First-principles data

1. Lu<sub>2</sub>HfZrN<sub>2</sub>O<sub>4</sub> (C2, #5): r2SCAN+D3(BJ) (remark: without LO-TO splitting) highest Γ-point phonon frequency 853 cm⁻¹
2. AuAl (P2<sub>1</sub>3, #198), lattice fixed to that of PdAl: r²SCAN (remark: without LO-TO splitting) highest Γ-point phonon frequency 342 cm⁻¹
3. Hf2ZrTiN4 (Pmmm): GGA-PBEsol (remark: without LO-TO splitting) highest Γ-point phonon frequency 579 cm⁻¹
4. ZnGaNO (Pca2<sub>1</sub>, #29): GGA-PBEsol (remark: without LO-TO splitting) highest Γ-point phonon frequency 690 cm⁻¹
5. TiMoNi (Fmmm): SevenNet-l3i5 (machine-learned potential) (remark: doubtful: it relaxed to a cell whose proportions differ from the given one's by over 8%; without LO-TO splitting) highest Γ-point phonon frequency 337 cm⁻¹
6. In2Ga3As3Sb2 (R3m): MACE-MPA-0 (machine-learned potential) (remark: without LO-TO splitting) highest Γ-point phonon frequency 233 cm⁻¹
7. CaC<sub>2</sub>N<sub>2</sub>Se<sub>2</sub> (C2/c, #15), +2.4% uniaxial deformation along [010]: GGA-PBEsol (remark: without LO-TO splitting) highest Γ-point phonon frequency 2021 cm⁻¹
8. AgCuHgSnS<sub>4</sub> (I-4, #82): WC (remark: without LO-TO splitting) highest Γ-point phonon frequency 331 cm⁻¹
9. Li2BaSnO4 (I-42m): rigid-ion Morse (force field) (remark: without LO-TO splitting) highest Γ-point phonon frequency 688 cm⁻¹
10. In<sub>4</sub>AlP<sub>2</sub>As<sub>3</sub> (R3m, #160): PET-OMat-S (machine-learned potential) (remark: without LO-TO splitting) highest Γ-point phonon frequency 345 cm⁻¹
11. Rb<sub>2</sub>InLuS<sub>4</sub> (P2/m, #10), lattice fixed to that of Rb<sub>2</sub>InScS<sub>4</sub>: r²SCAN (remark: without LO-TO splitting) highest Γ-point phonon frequency 301 cm⁻¹
12. BaSrAuAs (F-43m): r²SCAN (remark: without LO-TO splitting) highest Γ-point phonon frequency 109 cm⁻¹
13. LaYV<sub>2</sub>O<sub>8</sub> (I-4m2, #119), pressure: 12 GPa: GGA-PBEsol (remark: without LO-TO splitting) highest Γ-point phonon frequency 957 cm⁻¹
14. MgHfF<sub>6</sub> (Fm-3m, #225): GGA-PBEsol (remark: without LO-TO splitting) highest Γ-point phonon frequency 657 cm⁻¹
15. La2Pd2Sn (Immm): GGA-PBEsol (remark: without LO-TO splitting) highest Γ-point phonon frequency 161 cm⁻¹
16. calcium orthostannate (Ca<sub>2</sub>SnO<sub>4</sub>) (Pbam, #55), +3% biaxial strain parallel to (001): r²SCAN (remark: without LO-TO splitting) highest Γ-point phonon frequency 593 cm⁻¹
17. KNaS (Pnma, #62), lattice fixed to that of KCuS: GGA-PBEsol (remark: without LO-TO splitting) highest Γ-point phonon frequency 403 cm⁻¹
18. LiNbO3-type magnesium metasilicate: N12 (remark: without LO-TO splitting) highest Γ-point phonon frequency 849 cm⁻¹ [expt.: MgSiO3 (R-3): highest zone-centre phonon = 802 cm⁻¹ (powder, 293 K, Raman spectroscopy)]
19. Mg<sub>2</sub>CdZn<sub>2</sub>Se<sub>5</sub> (R3m, #160), lattice fixed to that of Mg<sub>2</sub>CdZn<sub>2</sub>S<sub>5</sub>: HSE (remark: without LO-TO splitting) highest Γ-point phonon frequency 387 cm⁻¹
20. Na<sub>3</sub>TeF (Pm-3m, #221): GGA-PBEsol (remark: without LO-TO splitting) highest Γ-point phonon frequency 247 cm⁻¹
21. WGe (P4/nmm, #129): HSE (remark: without LO-TO splitting) highest Γ-point phonon frequency 238 cm⁻¹
22. WMo<sub>2</sub>S<sub>4</sub>Te<sub>2</sub> (Cm, #8), +1% uniaxial deformation along [010]: PET-OMat-S+D3(BJ) (machine-learned potential) (remark: without LO-TO splitting) highest Γ-point phonon frequency 430 cm⁻¹
23. RuPtO<sub>4</sub> (Cmmm, #65), -2.4% biaxial strain parallel to (001): GGA-PBEsol (remark: without LO-TO splitting) highest Γ-point phonon frequency 784 cm⁻¹
24. Cd3Hg2STe4 (R3m): Stillinger-Weber (force field) (remark: without LO-TO splitting) highest Γ-point phonon frequency 329 cm⁻¹
25. Ga<sub>3</sub>In<sub>2</sub>Bi<sub>5</sub> (I-4m2, #119): DFT-LDA (remark: without LO-TO splitting) highest Γ-point phonon frequency 190 cm⁻¹
26. Tl<sub>2</sub>ZrCl<sub>4</sub>IBr (Cm, #8), +4.5% biaxial strain parallel to (001): r²SCAN (remark: without LO-TO splitting) highest Γ-point phonon frequency 300 cm⁻¹
27. Ag<sub>2</sub>HgSe<sub>4</sub> (I4<sub>1</sub>/a, #88): HSE (remark: without LO-TO splitting) highest Γ-point phonon frequency 248 cm⁻¹
28. Al<sub>4</sub>S<sub>4</sub>TeSe (Cm, #8): rVV10 (remark: without LO-TO splitting) highest Γ-point phonon frequency 463 cm⁻¹
29. L12 HfPt3 (Pm-3m), -2.25% biaxial strain in the (001) plane: GGA-PBEsol (remark: without LO-TO splitting) highest Γ-point phonon frequency 184 cm⁻¹
30. AlInGa2As3Sb (Amm2): GGA-PBEsol (remark: without LO-TO splitting) highest Γ-point phonon frequency 321 cm⁻¹
31. MgYCu<sub>2</sub> (Fm-3m, #225): DFT-LDA (remark: without LO-TO splitting) highest Γ-point phonon frequency 245 cm⁻¹
32. SrBePH (P3m1, #156): MACE-MPA-0 (machine-learned potential) (remark: without LO-TO splitting) highest Γ-point phonon frequency 1306 cm⁻¹